formula & symmetry & functional & volume [Å³ per atom] & observed \\
\hline
copper tantalum telluride & P-43m & DFT (r2SCAN) & 26.5 & - \\
CsCl-type LaTl & Pm-3m & r²SCAN+rVV10 & 30.9 & volume 30.49 Å³/atom (diffraction) \\
Bi$_{11}$In$_{20}$AlSe$_{48}$ & F222 & HSEsol & 28.0 & - \\
FeCo$_2$Ge$_3$ & Pmma & DFT (r2SCAN) & 13.9 & - \\
Ga7AlN8 & P3m1 & r²SCAN+rVV10 & 11.2 & - \\
α-metallic uranium & - & DFT (r2SCAN) & 19.6 & volume 20.58 Å³/atom (diffraction) \\
BaYAgSe3 & Cmcm & r²SCAN+rVV10 & 26.7 & volume 26.36 Å³/atom (diffraction) \\
Co$_8$Sn & I4/mmm & DFT (r2SCAN) & 11.8 & - \\
Y$_3$Mg & P6$_3$/mmc & DFT (r2SCAN) & 30.6 & - \\
UFe₃B₂ & P6/mmm & DFT (r2SCAN) & 10.9 & volume 11.04 Å³/atom (diffraction) \\
PdCu$_3$ & R-3m & DFT (r2SCAN) & 12.5 & PdCu3 (P4/mmm): volume 12.50 Å³/atom (diffraction) \\
Mg$_{16}$OS$_{15}$ & I-43m & r²SCANh & 21.7 & - \\
PrRhIn$_2$ & Cmcm & DFT (r2SCAN) & 22.9 & - \\
Pd$_8$ZnSb$_2$ & R-3c & DFT (r2SCAN) & 16.0 & - \\
Zr$_4$Sn$_2$CN & Pmma & DFT (r2SCAN) & 17.7 & - \\
Mg$_2$ZnSe$_2$S & Cmc2$_1$ & r²SCANh & 23.8 & - \\
YPdPb & P-62m & DFT (r2SCAN) & 22.7 & - \\
MnPd$_3$Cu$_4$ & Immm & DFT (r2SCAN) & 13.2 & - \\
HgP$_2$ & P4$_3$2$_1$2 & DFT (r2SCAN) & 23.0 & - \\
MgPd$_{14}$Pt & P4/mmm & DFT (r2SCAN) & 15.0 & - \\
Ca$_3$Ni$_4$Ge$_4$N$_3$ & I4/mmm & DFT (r2SCAN) & 14.7 & - \\
ScMoO$_4$ & P-1 & DFT (r2SCAN) & 11.5 & - \\
Sc4GeTe3 & Cmmm & DFT (r2SCAN) & 24.5 & - \\
HfRh3C & Pm-3m & r²SCAN+rVV10 & 13.6 & - \\